Ge4Sb2Te7 (space group R-3m) / hybrid DFT (HSE06) / theoretical band gap: 0.54 eV
NaAg2 (space group Fd-3m) / DFT (r2SCAN) / theoretical band gap: 0.00 eV; vs experiment: band gap 0 eV (a metal, no gap)
stannite Cu2HgGeS4 (space group I-42m) / hybrid DFT (HSE06) / theoretical band gap: 1.18 eV; vs experiment: Cu2HgGeS4 (high-temperature orthorhombic, Pmn21): band gap 1.6 eV
rhombohedral Na1 Se2 Yb1 (space group R-3m) / r2SCAN+rVV10 / theoretical band gap: 0.00 eV; vs experiment: band gap 1.9 eV (optical absorption)
Sr3Pd4In4 (space group Immm) / DFT (r2SCAN) / theoretical band gap: 0.00 eV
trigonal Al1 Ge1 O3 (space group P-31m) / hybrid DFT (HSE06) / theoretical band gap: 5.13 eV
tetragonal Ba1 Mo1 N2 (space group P4/nmm), non-spin-polarized / DFT (r2SCAN) / theoretical band gap: 0.00 eV
RbAs (space group P212121) / hybrid DFT (HSE06) / theoretical band gap: 1.25 eV
Ag2CdGeTe3Se (space group Cm) / hybrid DFT (HSE06) / theoretical band gap: 0.61 eV
tetragonal B2 W3 (space group P4/mbm) / DFT (r2SCAN) / theoretical band gap: 0.00 eV
monoclinic Cs12 Hg12 In1 Sb11 Se36 (space group Cm) / HSEsol / theoretical band gap: 1.72 eV
LaGdC4 (space group Cmmm) / DFT (r2SCAN) / theoretical band gap: 0.00 eV
rhombohedral N2 Y3 (space group R-3m) / r2SCAN+D4 / theoretical band gap: 0.00 eV
cubic Be2 Co1 Ir1 (space group Fm-3m) / DFT (r2SCAN) / theoretical band gap: 0.00 eV
monoclinic Be2 Mg1 O10 Si2 Y2 (space group P21/c) / hybrid DFT (HSE06) / theoretical band gap: 6.75 eV
triclinic Bi1 Nb1 O22 Sr4 V6 (space group P1) / hybrid DFT (HSE06) / theoretical band gap: 1.10 eV